Simulation summary

| Crystal | Symmetry | System | Theory | Remark | Result | measured |
|---|---|---|---|---|---|---|
| CsRu(CN)3 | R3m | (11-23) surface | r2SCAN+rVV10 | may be polar | surface formation energy 0.97 J/m² | - |
| hafnium nitride | P6_3/mmc | - | DFT (r2SCAN) | - | lowest principal plasma energy 2.10 eV; intermediate-to-maximum principal plasma frequency ratio 0.64; α_sol (flat surface) 41 %; visible light transmittance of a film 10 nm thick 23 %; localised surface plasmon Q factor (−ε1/ε2) for 633 nm light 0.26; reflectance at 633 nm 70 % | - |
| GdFeNi | Imma | - | DFT (r2SCAN) | - | largest atomic magnetic moment 7.40 Bohr magnetons; Js 1.18 T; modulus of the electron spin polarization P(EF) 68 %; lowest energy among non-FM spin configurations, referenced to FM -103 meV per magnetic atom | - |
| ilmenite-type lithium niobate | R-3 | - | hybrid DFT (HSE06) | - | theoretical Eg^dir 5.61 eV; theoretical band gap with SOC 5.61 eV; ρ 4.40 g/cm3; decomposition energy ΔEd (compound minus competing phases) 24 meV/atom | LiNbO3 (R3c): smallest direct gap 3.9 eV (single crystal, 298 K, direct transition), optical gap 3.83 eV (optical absorption), density 4.64 g/cm³ (298 K) |
| CoIrAl6 | P-6m2 | - | DFT (r2SCAN) | - | ρ 5.87 g/cm3; decomposition energy ΔEd (compound minus competing phases) 14 meV/atom; atomisation energy per atom 4.72 eV per atom; DOS(EF) 0.18 per eV per atom | - |
| Sr11Sb10 | Immm | - | r2SCAN+rVV10 | - | net magnetization 0.00 μB per atom | - |
| CoNiBe2 | Pmc2_1 | (011)-oriented surface | DFT (r2SCAN) | - | surface formation energy 2.49 J/m² | - |
| HfB2O5 | P21/c | - | a learned potential, quasi-harmonic to first order, on a structure that the potential relaxed and DFT didn't | - | average linear thermal expansion coefficient at 300 K (machine-learning potential) 3.8 ppm/K; mean linear thermal expansion coefficient from 300 to 1000 K predicted by a machine-learning potential 5.5 ppm/K; average Grüneisen parameter at 300 K from a machine-learning potential 1.03; (∂P/∂T)_V at 300 K from a machine-learned interatomic potential 2.72 MPa/K | - |
| KVCl6 | R-3 | - | DD-RSH-CAM | - | theoretical electronic band gap 2.87 eV | - |
| Ca3PbTe4 | Pm-3m | - | r2SCAN+rVV10 | - | bulk modulus K 42 GPa | - |
| BaRe2Os2B4 | P-4 | - | DFT (r2SCAN) | - | net magnetization 0.00 μB per atom | - |
| GaBi | Pbcm | - | r2SCAN+rVV10 | with spin-orbit coupling | decomposition energy ΔEd (compound minus competing phases) 40 meV/atom | - |